Computed values

TlBi (R$\bar{3}$m) was studied in DFT-r2SCAN (remark: doubtful), where its mean Fermi speed equals 10.41 10⁵ m/s.

Within DFT-PBEsol, Y6ScAlN8 (C2/m) (-0.5% biaxial strain in the (001) plane) is found to have an a-axis lattice constant of 21.73 angstrom, a unit-cell parameter b of 3.323 angstrom, a cell parameter along the c axis of 5.833 angstrom, a theoretical density of 5.683 g/cm3, a mean nearest-neighbour (NN) spacing of 2.328 angstrom and a shortest N–X distance (X in the first shell) of 2.215 angstrom.

CdZnSe$_{2}$ (P$\bar{3}$m1) was studied in rev-vdW-DF2, where its theoretical electronic band gap equals 0.83 eV. As measured, CdZnSe2 (alloy, F-43m) has a band gap of 2.1 eV (experimental value quoted from Adachi's 2009 compilation).

A sheet of W2Se3S (+2.4% biaxial strain in its plane) was studied in HSE06@PBE (remark: doubtful), where its ionization potential (IP) equals 5.31 eV.

Within DFT-PBEsol, indium vanadate (InVO$_{4}$) (I4$_{1}$/a) (on the lattice of YVO4) is found to have a lowest zone-center optical phonon frequency (negative if imaginary) of 105.0 cm⁻¹, a mean high-frequency relative permittivity of 6.017 and a direction-averaged n(0) of 2.453.

β-GaSe (P63/mmc) (+2% biaxial strain in the (0001) plane) was studied in SevenNet-l3i5+D3(BJ) (machine-learned potential), where its E$_{strain}$ equals 6.414 meV atom⁻¹ and its mean in-plane stress σ$_{∥}$ (positive = tensile) equals 1.998 GPa.

A sheet of Zr2TaNbS4Se4 (-0.75% biaxial strain in its plane) was studied in DFT-r2SCAN (remark: doubtful), where its density of electronic states g(E) within roughly 0.2 eV on either side of the Fermi level equals 0.443 states/eV per atom.

intermetallic Mg12NdFe12Ag4 (R3m) was studied in DFT-PBE, where its a-axis lattice constant equals 13.95 angstrom and its cell parameter along the c axis equals 8.591 angstrom.

Within DFT-PBEsol, copper aluminum ditelluride (CuAlTe$_{2}$) (P3m1) (-1% biaxial strain in the (0001) plane) is found to have an a-axis lattice constant of 4.192 angstrom, a cell parameter along the c axis of 7.001 angstrom, a theoretical density of 5.389 g/cm3, a mean nearest-neighbour (NN) spacing of 2.540 angstrom, a shortest Al–X distance (X in the first shell) of 2.550 angstrom and a longest Al–neighbour distance in the first coordination sphere of 2.706 angstrom. Measurements on unstrained CuAlTe2 (chalcopyrite, I-42d) find a density of 5.5 g/cm³.

Within MACE-MPA-0+D3(BJ) (machine-learned potential), CdZnSnO4 (Pmc21) (at 16 GPa) is found to have a volume of 11.0 Å³ per atom.

AlIn$_{2}$GaO$_{6}$ (R3) was studied in DFT-PBE, where its a-axis lattice constant equals 5.287 angstrom, its cell parameter along the c axis equals 13.93 angstrom, its theoretical density equals 6.239 g/cm3, its mean nearest-neighbour (NN) spacing equals 1.995 angstrom, its shortest In–X distance (X in the first shell) equals 2.102 angstrom and its longest In–neighbour distance in the first coordination sphere equals 2.312 angstrom.

Within vdW-DF-C09, Ga$_{5}$P$_{3}$As$_{2}$ (R3m) is found to have a directional harmonic mean hole mass ⟨1/m$_{h}$*⟩⁻¹ of 0.148 m₀.

ScGaN$_{2}$ (P3m1) was studied in DFT-PBE (remark: doubtful: it includes the strain energy of another functional's geometry), where its energy relative to the P$\bar{3}$m1 ordering equals 2.906 meV atom⁻¹.

Within DFT-PBEsol, A15 Cr$_{3}$Ge is found to have an E$_{form}$ of -0.17 eV per atom.

Cu$_{2}$YGaS$_{4}$ (I$\bar{4}$) (on the lattice of Cu2InGaS4) was studied in DFT-PBEsol, where its mean nearest-neighbour (NN) spacing equals 2.300 angstrom and its mean bond length between the Y site and its 4 nearest neighbours equals 2.561 angstrom.

Within DFT (LDA), KTO (KTaO$_{3}$) (Amm2) is found to have an E$_{form}$ of -3.02 eV per atom. Experimentally, KTaO3 (perovskite, Pm-3m) has a formation enthalpy of -1408 kJ/mol (powder, calorimetry).

silver selenide (Ag$_{2}$Se) (Pn$\bar{3}$m) was studied in PBE0, where its theoretical electronic band gap equals 3.02 eV. Experimentally, Ag2Se (P212121) has a band gap of 0.08 eV (293 K).

Within DFT (LDA), KNbS$_{3}$ (R3m) is found to have a lowest zone-center optical phonon frequency (negative if imaginary) of 89.42 cm⁻¹.

hafnium titanate (HfTiO$_{4}$) (P2$_{1}$/c) was studied in DFT-PBEsol, where its energy per atom referenced to the P$\bar{4}$m2 structure equals -69.95 meV atom⁻¹.

MgVAsO6 (Cm) (+1.5% uniaxial strain along [001]) was studied in DFT-r2SCAN, where its volume equals 12.3 Å³ per atom.

Rb$_{2}$Ni$_{3}$TiF$_{12}$ (R$\bar{3}$m) was studied in PBE+U, where its volume equals 15.9 Å³ per atom.

Within LAK, MnBC (P$\bar{6}$m2) is found to have a magnetic moment of 1.29 μB per atom.

ZrTaCN (R3m) (+1.5% biaxial strain in the (0001) plane) was studied in DFT-PBE, where its ε$_{zz}$ (z normal to the (0001) plane) equals -1.119 %.

ZrMoC$_{2}$ (R$\bar{3}$m) (-3.6% uniaxial strain along [0001]) was studied in DFT-PBE, where its a-axis lattice constant equals 3.219 angstrom, its cell parameter along the c axis equals 15.10 angstrom, its theoretical density equals 7.764 g/cm3, its mean nearest-neighbour (NN) spacing equals 2.224 angstrom, its shortest Zr–X distance (X in the first shell) equals 2.288 angstrom and its longest Zr–neighbour distance in the first coordination sphere equals 2.288 angstrom.